According to r2SCAN+rVV10, a one-atom-thick Pd film lattice-matched to Ru(0001) (remark: the added element's arrangement is assumed) has a work function of 5.1 eV.

When Ni2Si (Pnma) is measured, the work function is 4.94 eV. According to rev-vdW-DF2, Ni₂Si(100) surface (space group Pnma) (outer planes as cut: Si/Si/Ni/Ni at depths of 0.0/0.4/0.6/1.2 Å, axes: 5.0 × 3.7 × 7.0 Å) (remark: not checked against measurements) has a work function of 4.9 eV.

When WSi2 (I4/mmm) is measured, the work function is 4.62 eV. At the optB88-vdW//rev-vdW-DF2 level, the (103) surface of WSi2 (space group I4/mmm) (axes: 3.2 × 3.2 × 7.9 Å) (remark: not checked against measurements) shows a work function of 4.7 eV.

According to optB88-vdW//rev-vdW-DF2, NbAl₃(103) surface (space group I4/mmm) (outer planes as cut: Al/Al/Nb/Al at depths of 0.0/0.6/1.2/1.7 Å, axes: 3.8 × 3.8 × 8.6 Å) (remark: not checked against measurements) has a work function of 4.5 eV.

At the RPBE//rev-vdW-DF2 level, CuAl(310) surface (space group C2/m) (outer planes as cut: Al/Cu/Al/Cu at depths of 0.0/0.3/0.7/0.9 Å, axes: 12.1 × 4.1 × 6.9 Å) (remark: not checked against measurements) shows a work function of 4.4 eV.

Experimentally, ZrSi2 (Cmcm) has a work function of 3.95 eV. At the rev-vdW-DF2 level, ZrSi₂(021) surface (space group Cmcm) (outer planes as cut: Si/Si/Zr/Zr at depths of 0.0/0.4/1.0/1.3 Å, axes: 3.7 × 14.8 × 3.7 Å) (remark: not checked against measurements) shows a work function of 4.9 eV.

As measured, VSi2 (P6422) has a work function of 4.63 eV (photoemission in ultrahigh vacuum). At the optB88-vdW//rev-vdW-DF2 level, VSi₂(11-22) surface (space group P6₂22) (outer planes as cut: VSi2/VSi2/VSi/Si at depths of 0.0/0.3/0.6/0.7 Å) (remark: not checked against measurements) shows a work function of 4.7 eV.

Experiment gives TaSi2 (P6222) a work function of 4.71 eV (298 K). According to RPBE//rev-vdW-DF2, TaSi₂(11-20) surface (space group P6₄22) (outer planes as cut: TaSi2/Si2/Ta2/Si2 at depths of 0.0/1.1/1.2/1.3 Å) (remark: not checked against measurements) has a work function of 4.2 eV.

At the GGA-PBEsol level, the (132) surface of NiSi2 (fluorite structure, unreconstructed, terrace ending in a whole Si-Ni-Si layer, vicinal to (111), second lowest-energy edge termination in PBEsol at midway chemical potentials, whose least coordinated atom is Si with 5 neighbours, with 1 more Si atom per period than the crystal and its terraces would have) (remark: not checked against measurements) shows a work function of 4.8 eV.

Experimentally, TiN (Fm-3m) has a work function of 4.6 eV. According to LDA on rescaled PBEsol geometries, TiN(223) surface (space group Fm-3m) (N-terminated (111) vicinal, no reconstruction, lowest-energy step termination at mid-range μ in PBEsol, lowest CN = 3 (N), N step excess of −0.33 atoms per period over bulk and terrace contributions) (remark: not checked against measurements) has a work function of 6.3 eV.

According to r2SCAN+rVV10//rev-vdW-DF2, PdAl(210) surface (space group P2₁3) (outer planes as cut: Pd/Al/Al/Pd at depths of 0.0/0.1/0.2/0.3 Å) (remark: not checked against measurements) has a work function of 4.4 eV.

In the lab, Pd2Si (P-62m) shows a work function of 5.1 eV (approximate mid-value of reported values). According to RPBE//rev-vdW-DF2, Pd₂Si(10-11) surface (space group P-62m) (outer planes as cut: Pd/Pd/Pd/Pd at depths of 0.0/0.3/0.6/1.1 Å) (remark: not checked against measurements) has a work function of 4.4 eV.

At the optB88-vdW//rev-vdW-DF2 level, Ni₂Al₃(01-11) surface (space group P-3m1) (outer planes as cut: Ni/Al/Al/Ni at depths of 0.0/0.4/1.4/1.8 Å, axes: 4.0 × 4.0 × 4.9 Å) (remark: not checked against measurements) shows a work function of 4.8 eV.

According to RPBE, Cu(111) surface alloy with 25 at.% Ta in the outermost layer (remark: the added element's arrangement is assumed) has a work function of 4.3 eV.

As measured, the (100) surface of Rh (Fm-3m) has a work function of 5.3 eV (single crystal, (100) face, recommended from several methods). At the GGA-PBEsol level, the (100) surface of Rh (space group Fm-3m) (unreconstructed) (remark: not checked against measurements) shows a work function of 5.2 eV.

At the r2SCAN+rVV10//rev-vdW-DF2 level, the (10-12) surface of WAl5 (space group P6322) (outer planes as cut: Al2/Al2/Al2/AlW at depths of 0.0/0.5/1.0/1.5 Å) (remark: not checked against measurements) shows a work function of 4.6 eV.

At the r2SCAN+rVV10//rev-vdW-DF2 level, the (210) surface of Mo3Si (space group Pm-3n) (outer planes as cut: Mo/Si/Mo/Mo4Si at depths of 0.0/0.5/1.1/1.6 Å) (remark: not checked against measurements) shows a work function of 4.1 eV.

According to r2SCAN+rVV10 on rescaled PBEsol geometries, the crystal surface cut parallel to the (2 1 -1) plane of MoSi₂ (C11b structure, unreconstructed, vicinal to (110), lowest-energy edge termination in PBEsol at midway chemical potentials, whose least coordinated atom is Si with 5 neighbours, stoichiometric) (remark: not checked against measurements) has a work function of 4.6 eV.

According to r2SCAN+rVV10, W(110) surface alloy with 25 at.% Cr in the outermost layer (remark: the slab's magnetism may be an artefact; the added element's arrangement is assumed) has a work function of 4.9 eV.

According to r2SCAN+rVV10//rev-vdW-DF2, the (211) surface of RuSi (space group Pm-3m) (remark: not checked against measurements) has a work function of 4.7 eV.

According to r²SCAN, CoSi₂(311) surface (space group Fm-3m) (fluorite-type structure, 16.0 Å slab, relaxed in the 1×1 cell, cut between atomic planes 0.40 Å apart, with Co outermost on one side and Si on the other) (remark: may be of another magnetic state; r2SCAN probably overstates the clean faces' magnetism) has a work function (on the side cut with Co outermost) of 5.2 eV and a work function (on the side cut with Si outermost) of 4.8 eV.

As measured, NiSi (Pnma) has a work function of 4.7 eV. At the rev-vdW-DF2 level, NiSi(001) surface (space group Pnma) (outer planes as cut: Ni/Si/Si/Ni at depths of 0.0/0.6/1.5/2.1 Å, axes: 5.2 × 3.4 × 5.6 Å) (remark: not checked against measurements) shows a work function of 4.6 eV.

At the r2SCAN+rVV10//rev-vdW-DF2 level, RhSi(201) surface (space group Pnma) (outer planes as cut: RhSi/Rh/Si/Si at depths of 0.0/0.3/0.6/1.0 Å, axes: 5.6 × 3.1 × 6.4 Å) (remark: not checked against measurements) shows a work function of 4.6 eV.

According to RPBE//rev-vdW-DF2, the (111) surface of RuAl (space group Pm-3m) (outer planes as cut: Ru/Al/Ru/Al at depths of 0.0/0.9/1.7/2.6 Å) (remark: not checked against measurements) has a work function of 4.3 eV.